Computed values

ordered In0.5Al0.5As0.25P0.5Sb0.25 [Pm, no. 6]
functional: PBEsol
formation energy: -0.23 eV per atom

ordered Al0.25In0.25Ga0.5Sb [P2221, no. 17], (2,2) superlattice
functional: r2SCAN
mass per unit volume: 6.504 g/cm^3
average nearest-neighbor distance: 2.842 Å
lattice parameter along the a axis: 7.820 Å
unit-cell edge length b: 15.65 Å
c-axis lattice parameter: 3.205 Å
avg. distance from In to its 6 NNs: 3.074 Å

WFe2Al [Fm-3m, no. 225]
functional: PBEsol
electronic DOS in a window of about ±0.4 eV centered on the Fermi energy: 0.730 states/eV per atom
spin polarization near the Fermi level: 61.22 %
largest single-site spin moment (m_max): 0.514 Bohr magnetons

ordered Sn0.5Ge0.5S0.25Se0.75 [Pm, no. 6], (4,4) superlattice
functional: rev-vdW-DF2
formation energy: -0.38 eV per atom

ordered PbS0.25Se0.25Te0.5 [Pm, no. 6]
functional: MACE-MPA-0 (machine-learned potential)
formation energy: -0.47 eV per atom

B2 MgLi [Pm-3m]
functional: WC
electronic DOS in a window of about ±0.4 eV centered on the Fermi energy: 0.408 states/eV per atom

Na6ZnSn2 [C2/m, no. 12]
functional: PBE
lattice parameter along the a axis: 10.14 Å
unit-cell edge length b: 5.500 Å
c-axis lattice parameter: 9.389 Å
mass per unit volume: 2.824 g/cm^3
average nearest-neighbor distance: 3.008 Å
angle β between the conventional lattice vectors a and c: 98.32 deg
lab value: a = 10.077, b = 5.473, c = 9.316 Å (single crystal, 293 K, single-crystal X-ray diffraction, on the paper's own axes)

HfZrCN [P3m1, no. 156]
functional: vdW-DF-cx
electronic DOS in a window of about ±0.4 eV centered on the Fermi energy: 0.322 states/eV per atom

Rb2SnCdI6 [P4/m, no. 83]
functional: PET-OMat-S (machine-learned potential)
Voigt–Reuss–Hill shear modulus: 6.38 GPa
Hill Young's modulus E_H: 17.01 GPa
elastic stiffness constant C11: 22.87 GPa
elastic stiffness constant C12: 15.04 GPa
elastic stiffness constant C13: 11.08 GPa
elastic stiffness constant C33: 34.21 GPa

GaS, two-dimensional (2D) nanosheet, bilayer, 180° twist, S on top of Ga
functional: r2SCAN+D3(BJ)
E_vac − E_CBM: 3.87 eV

InSe, two-dimensional (2D) nanosheet, bilayer, 180° twist, Se above a hollow site
functional: PBE+D3
calculated E_g: 1.03 eV

ordered ZnAl0.5In0.5PS [R3m, no. 160], (2,2) superlattice
functional: BLYP
m_e*: 0.13 mₑ

HfVCN [P4/mmm, no. 123]
functional: PBEsol
remark: doubtful
mass per unit volume: 10.16 g/cm^3
average nearest-neighbor distance: 2.141 Å
lattice parameter along the a axis: 3.123 Å
c-axis lattice parameter: 4.283 Å
avg. distance from Hf to its 6 NNs: 2.186 Å

2H-WSe2
functional: PBE+D3(BJ)
static dielectric constant ε_0: 13.3
lab value: static permittivity 16 (in the basal plane)

MgSiS3, two-dimensional (2D) nanosheet
functional: rev-vdW-DF2
calculated E_g: 0.00 eV

ZrTaSi2 [Pmn21, no. 31]
functional: PBE
remark: doubtful: it includes the strain energy of another functional's geometry
formation energy: -0.66 eV per atom

MoS2, two-dimensional (2D) nanosheet
functional: HSE06
ionization energy: 6.37 eV

half-Heusler MgCuSb [F-43m]
functional: PET-OMat-S (machine-learned potential)
mean atomic volume: 20.2 Å^3/atom
lab value: volume 19.55 Å³/atom (diffraction)

HfScN2 [P4/mmm], 3 + 3 superlattice
functional: SevenNet-l3i5 (machine-learned potential)
compression modulus: 226 GPa

GeC, two-dimensional (2D) nanosheet, 2L, θ = 0°, C-over-hollow registry
functional: rev-vdW-DF2
lattice parameter along the a axis: 3.232 Å
average nearest-neighbor distance: 1.866 Å
thickness between the outermost atoms: 3.545 Å
distance between the centres of the two layers: 3.539 Å

Mo2TeSSe2 [R3m], 1 + 1 superlattice
functional: r2SCAN+rVV10
m_e*: 0.67 mₑ

ordered RbLiSe0.5S0.5 [P21/m, no. 11], (2,2) superlattice
functional: PBE+D3(BJ)
remark: doubtful: it includes the strain energy of another functional's geometry
formation energy: -1.28 eV per atom

MoSe2, sheet, two layers, turned 180°, Se over Se
functional: LDA
calculated min. direct gap: 1.643 eV

SnSb [P6/mmm, no. 191], (4,4) superlattice
functional: PBEsol
calculated E_g: 0.00 eV
lab value: SnSb (alloy, R-3m): band gap 0 eV (metallic, no gap)